[SevenNet-0 (machine-learned potential)] Ti3Ir2NiIn2Si (#38), Pm order with 30% unlike pairs: volume = 16.0 Å³ per atom
[PBEsol] ordered CdTe0.75Se0.25 (#215), -1.6% biaxial strain in the (001) plane: volume = 32.0 Å³ per atom
[optPBE-vdW] Zr2TaMn3 (P4/mmm), -0.8% uniaxial strain along [001]: volume = 15.5 Å³ per atom
[PET-MAD-S 1.6 (machine-learned potential)] HP-clinoenstatite MgSiO3, -1% biaxial strain in the (100) plane: volume = 9.9 Å³ per atom; vs experiment: unstrained MgSiO3 (Pbca): volume = 10.42 Å³/atom (diffraction)